Simulation summary

With AM05, we obtain for orthorhombic Ba<sub>2</sub>SmInTe<sub>5</sub> (Cmc2<sub>1</sub>, orthorhombic) an E<sub>f</sub> of -1.3 eV/atom.

Calculations on tetragonal barium dicarbide with revPBE+D3 yield an E<sub>f</sub> of 0.1 eV/atom. In experiments on it, the formation enthalpy is -74.057 kJ/mol (298 K).

With PBEsol, we obtain for Sr2CuO2Br2 (I4/mmm) an E<sub>f</sub> of -2.0 eV/atom.

With BEEF-vdW, with its ensemble's spread, we obtain for L10 iron platinum an E<sub>f</sub> of -0.2 eV/atom. When FePt (P4/mmm) is measured, the formation enthalpy is -45.9 kJ/mol, or -0.238 eV per atom (give or take 0.02).

Calculations on orthorhombic KIn(TeO<sub>3</sub>)<sub>2</sub> (Pnma, orthorhombic) with r2SCAN0 yield an E<sub>f</sub> of -1.5 eV/atom.

Calculations on monoclinic Cs<sub>2</sub>ZnGe<sub>3</sub>S<sub>8</sub> (P2<sub>1</sub>/c, monoclinic) with BLYP yield an E<sub>f</sub> of -0.8 eV/atom.

Calculations on AgAuTe4 (P2/c) with MS2 yield an E<sub>f</sub> of -0.1 eV/atom.

With vdW-DF3-opt2, we obtain for vacancy-ordered double perovskite rubidium hexabromostannate(IV) (Fm-3m, cubic) an E<sub>f</sub> of -1.2 eV/atom.